Q: What does HSE06+D3 give for ZnBeS2 (space group R3m, #160)?
A: The E_form is -1.03 eV per atom.

Task: estimate the DFT (r2SCAN) result for La4Zn3O9 (space group Pnma).
Answer: E_form -2.86 eV per atom

Task: estimate the DFT (r2SCAN) result for Ce3GaC (space group Pm-3m).
Answer: E_form -0.41 eV per atom

Q: What does HSEsol give for Cs8Sm8TiGe7Se32 (space group P1, #1)?
A: The D_calc is 5.12 g cm⁻³ and the formation energy ΔEcp relative to the most competing phases is 3 meV/atom.

Q: What does an optimally tuned hybrid (PBE-based, with a spin-orbit correction) give for La3SbS6 (space group Cmc21, #36)?
A: The calculated smallest vertical gap minus fundamental gap at the optimally tuned hybrid level is 0.16 eV.

Q: What does the study of a defect (r²SCAN, against HSE06's band edges) give for interstitial H in PtS (space group P42/m)?
A: The formation energy of the defect with the Fermi level at mid-gap, under growth conditions that favour it is 0.50 eV.

Q: What does r²SCAN+U+rVV10 give for BaY2NiO5 (space group Immm, #71)?
A: The shear elastic modulus is 79 GPa and the modulus of elasticity in tension is 201 GPa.

Task: estimate the hybrid DFT (HSE06) result for AgCd2InS4 (space group Pmn21, #31).
Answer: E_form -0.67 eV per atom

Task: estimate the r²SCAN+rVV10 result for Pr2InTe(10-14) (space group R-3m, #166).
Answer: WF 3.62 eV

Task: estimate the r²SCAN, for its lowest face result for ScTi3N4 (space group Cmmm, #65).
Answer: E_surf 1.45 J/m² and WF 2.55 eV

Q: What does r²SCANh give for orthorhombic perovskite calcium zirconate?
A: The E_form is -3.62 eV per atom.
In the lab, CaZrO3 (Pnma) shows a formation enthalpy of -1767 kJ/mol (298 K, Kubaschewski's thermochemical tables).

Task: estimate the an optimally tuned hybrid with spin-orbit coupling result for pyroxene-type BiGaO3.
Answer: calculated VBM–CBM gap 3.36 eV